DFT (PBEsol) run on TaVO5 [I4mm, no. 107] finished: E_form = -2.43 eV/atom
DFT (PBEsol) run on ReO3-type WO3, -1.5% (001) biaxial strain finished: strain-induced change in total energy = 13.96 meV per atom, mean biaxial stress (tension positive) = -11.35 GPa
PET-OMAD-S (machine-learned potential) run on AgCuAl3 [Cm] finished: E_form = -0.07 eV/atom
DFT (PBEsol) run on hexagonal Na3Sb, +2.4% (11-20) biaxial strain finished: strain-induced change in total energy = 3.200 meV per atom, mean biaxial stress (tension positive) = 0.974 GPa
HSE06 hybrid DFT run on CrVSe4 [Imma, no. 74], under 2 GPa (remark: doubtful: the run may have ended in a false, metastable or unconverged electronic or spin state) finished: net magnetization = 0.46 μB/atom
PW91 run on Ag [Fm-3m] finished: D(E) averaged from about 0.2 eV below to about 0.2 eV above EF = 0.274 states/eV per atom, Fermi velocity averaged over the Fermi surface = 13.96 10⁵ m/s, Voigt–Reuss–Hill shear modulus = 27.01 GPa, E_VRH = 73.83 GPa, stiffness matrix element C11 = 112.0 GPa, stiffness matrix element C12 = 82.73 GPa; vs expt.: shear modulus = 29 GPa (polycrystal, cast block, average over directions, torsion), Young's modulus = 82.7 GPa (293 K, isotropic aggregate), C11 = 124 GPa (single crystal, 300 K), C12 = 93.7 GPa (single crystal, 300 K, adiabatic)
DFT (PBEsol) run on Zr3TiSe8 [P-43m, no. 215] finished: E_form = -1.04 eV/atom
HSEsol run on cubic CsCaCl3, -3% (110) biaxial strain finished: calculated electronic band gap = 6.57 eV
MACE-MPA-0 (machine-learned potential) run on WSSe, freestanding sheet, under an in-plane biaxial strain of +3% finished: frequency of the lowest Γ-point optical mode (negative values denote imaginary frequencies) = 169.4 cm⁻¹
PBE+U run on GdCoSn4 [Pmma, no. 51] finished: V/N = 24.3 Å^3/atom
DFT (PBEsol) run on Li3Al [I4/mmm, no. 139] finished: V/N = 16.6 Å^3/atom
GFN1-xTB (tight binding) run on wurtzite GaN finished: energy relative to zinc blende = 10.84 meV per atom
PET-MAD-S 1.6 (machine-learned potential) run on Hg2ZnN2 [I4/mmm] finished: E_form = 0.84 eV/atom
LAK run on SnSb [P-6m2, no. 187] finished: D(E) averaged from about 0.2 eV below to about 0.2 eV above EF = 0.545 states/eV per atom
GW (G0W0 from PBE) run on LiH [Fm-3m, no. 225], -2% (001) biaxial strain finished: calculated Eg (direct) = 4.704 eV
GW (G0W0 from PBE) run on NaLiS2 [P63/mmc, no. 194], -3% (0001) biaxial strain finished: calculated Eg (direct) = 2.180 eV
DFT-LDA run on wurtzite GaP [P63mc], -0.8% biaxial strain in the (10-10) plane finished: calculated Eg (direct) = 1.129 eV; vs expt.: GaP (P63mc): band gap = 2.19 eV (nanostructure, film, 10 K, photoluminescence excitation)
DFT (PBEsol) run on MgZnNF [P3m1, no. 156] finished: V/N = 13.6 Å^3/atom
DFT (PBEsol) run on Cr3Si-type Mo3Si, +1.5% shear deformation between [110] and [001] finished: strain-induced change in total energy = 1.229 meV per atom, shear stress τ = 1.809 GPa
DFT-LDA run on CoPt2NiSi4 [Pm] finished: D(E) averaged from about 0.2 eV below to about 0.2 eV above EF = 0.307 states/eV per atom
DFT (PBEsol) run on TaNbMo2 [P2/m, no. 10] finished: D(E) averaged from about 0.2 eV below to about 0.2 eV above EF = 0.643 states/eV per atom, Fermi velocity averaged over the Fermi surface = 6.198 10⁵ m/s
r2SCAN+D3(BJ) run on As [Pm-3m, no. 221] (remark: doubtful) finished: D(E) averaged from about 0.2 eV below to about 0.2 eV above EF = 0.374 states/eV per atom
r2SCAN meta-GGA run on HgZnAl6 [P4/mmm], +1.2% biaxial strain in the (110) plane (remark: doubtful) finished: strain-induced change in total energy = 2.324 meV per atom
LAK run on Fe3AlSi [Pm-3m, no. 221] (remark: doubtful) finished: D(E) averaged from about 0.2 eV below to about 0.2 eV above EF = 0.673 states/eV per atom, spin polarisation of the electronic states near the Fermi level = -60.64 %